DFT results

CrFeB2 [I41md], +1% uniaxial strain along [110] by DFT (PBE) -> density of states within about 0.2 eV of the Fermi level 0.551 states/eV per atom, spin polarisation near the Fermi level -17.38 %, largest spin moment on one atom 1.571 μB, energy relative to the unstrained cell 1.250 meV/atom, uniaxial stress, positive in tension 4.916 GPa
tetragonal AlFeCo2 [P4/mmm] by DFT (PBEsol) -> density of states within about 0.2 eV of the Fermi level 0.416 states/eV per atom, mean Fermi velocity 3.927 10⁵ m/s, spin polarisation near the Fermi level 15.24 %, largest spin moment on one atom 2.684 μB [experiment: CoFe0.5Al0.5 (Pm-3m): ordered moment 2.68 μB (film, 10 nm, for Fe, 300 K, XMCD sum rules)]
ferrous iodide, two-dimensional structure, biaxial strain ε∥ = -2.4% by RPBE -> density of states within about 0.2 eV of the Fermi level 1.290 states/eV per atom, spin polarisation near the Fermi level -99.99 %, largest spin moment on one atom 3.300 μB
rhombohedral AuBiOSe [R3m] by DFT (PBEsol) -> density of states within about 0.2 eV of the Fermi level 0.172 states/eV per atom, mean Fermi velocity 3.618 10⁵ m/s
FeNiB2 [Pmn21], +2% biaxial strain in the (001) plane by r2SCAN meta-GGA (remark: doubtful) -> density of states within about 0.2 eV of the Fermi level 0.251 states/eV per atom
tetragonal NiCu2Li [P4/mmm], with the lattice vectors of NiCu2Zn by DFT-LDA -> density of states within about 0.2 eV of the Fermi level 0.444 states/eV per atom, mean Fermi velocity 5.190 10⁵ m/s, largest spin moment on one atom 0.000 μB
rhombohedral Nb2CN [R-3m], (10-10)-plane biaxial strain: +1% by DFT-LDA -> density of states within about 0.2 eV of the Fermi level 0.319 states/eV per atom, mean Fermi velocity 7.252 10⁵ m/s
L10 NiFe [P4/mmm], under uniaxial strain of -0.75% in the [001] direction by LAK -> density of states within about 0.2 eV of the Fermi level 0.611 states/eV per atom, mean Fermi velocity 4.992 10⁵ m/s, spin polarisation near the Fermi level -59.28 %, largest spin moment on one atom 3.024 μB [experiment: unstrained NiFe (alloy, Fm-3m): ordered moment 2.6 μB (for Fe, neutron diffuse scattering)]